Simulation summary

As measured, PbPo (Fm-3m) has a volume of 35.77 Å³/atom (diffraction). We ran r2SCAN+rVV10 on PbPo in P6<sub>3</sub>/mmc, #194 and found that its volume is 36.5 Å³/atom.

When Ca<sub>6</sub>Ti<sub>3</sub>Ta<sub>5</sub>N<sub>14</sub> in P-3m1, #164 is calculated with r²SCAN, the calculated electronic band gap is 0.00 eV.

We ran r²SCAN on a ScGa<sub>2</sub>RhO<sub>6</sub>(20-1) slab in P2<sub>1</sub>/m, #11 and found that its surface energy σ is 0.88 J m⁻².

When NaBiFeTaO<sub>6</sub> in R3, #146 is calculated with r2SCAN+U, the density is 7.61 g/cc and the energy above the lowest-energy combination of other phases is 46 meV per atom.

When ZnBeS2 in I-42d is calculated with r2SCAN+rVV10, the density is 3.45 g/cc, the energy above the lowest-energy combination of other phases is 10 meV per atom and the E<sub>coh</sub> is 4.02 eV/atom.

When PbAlAsO<sub>6</sub> in P312, #149 is calculated with r2SCAN+rVV10, the formation energy is -1.85 eV/atom.

We ran GGA-PBEsol on NbB2 in I41/amd and found that its Allen–Dynes logarithmic average frequency is 36.4 meV, its London penetration depth λ<sub>L</sub> in the clean limit is 31 nm, its ξ<sub>0</sub> (clean limit) is 103 nm, its superconducting gap variation over the Fermi surface is 30 % and its λ⟨ω²⟩ is 1471 meV².

We ran r2SCAN+U on the (100) surface of Ag4WO5 in I-4 and found that its surface energy σ is 0.40 J m⁻².

When CuPtGe<sub>2</sub>O<sub>7</sub> in C2/m, #12 is calculated with r2SCAN+U, the maximum on-site magnetic moment is 0.61 μ_B, the μ<sub>0M</sub> is 0.00 T and the FM stabilisation energy against the most favourable competing order is -45.4 meV per magnetic atom.

When Ta3Be2GaC in F-43m is calculated with r²SCAN, the magnetic moment per atom is 0.00 μB/atom.

We ran r²SCAN on MgCoMo<sub>4</sub>O<sub>8</sub> in F-43m, #216 and found that its maximum on-site magnetic moment is 2.15 μ_B, its μ<sub>0M</sub> is 0.00 T and its FM stabilisation energy against the most favourable competing order is -2 meV per magnetic atom.

We ran r2SCAN+rVV10 on rock-salt SnAs in Fm-3m, #225 and found that its density is 6.85 g/cc, its energy above the lowest-energy combination of other phases is -8 meV per atom, its E<sub>coh</sub> is 3.35 eV/atom and its DOS at the Fermi level is 0.30 per eV per atom.

When Ir<sub>3</sub>GeTe in P4/nmm, #129 is calculated with Meep, on r2SCAN, the contrast for dense lines and spaces on the mask is 95.6 % and the mask-induced best-focus difference between two pitches is 6.5 nm.

When a Hf<sub>2</sub>Ni(332) slab in I4/mcm, #140 (no spin) is calculated with r²SCAN, the surface energy σ is 2.10 J m⁻².

We ran r2SCAN+rVV10 on In<sub>7</sub>As<sub>5</sub>S<sub>3</sub> in R3m, #160 and found that its calculated smallest direct gap is 0.56 eV.

When RhBi<sub>3</sub> in Pnma, #62 is calculated with r²SCAN, the intrinsic resistivity at 300 K is 86.5 micro-ohm cm.